{"formula": "Ba₃Cu₂O₅S₂Sc₂", "sg": "I4/mmm", "case": "uniaxially strained by -2.25% along [001]", "xc": "DFT-PBEsol", "calculated bandgap energy [eV]": 1.57, "measured": "unstrained Ba3Cu2O5S2Sc2 (I4/mmm): band gap 3.27 eV (powder, diffuse reflectance)"}
{"formula": "GePtY₂", "sg": "Amm2", "xc": "DFT-r2SCAN", "calculated bandgap energy [eV]": 0.00}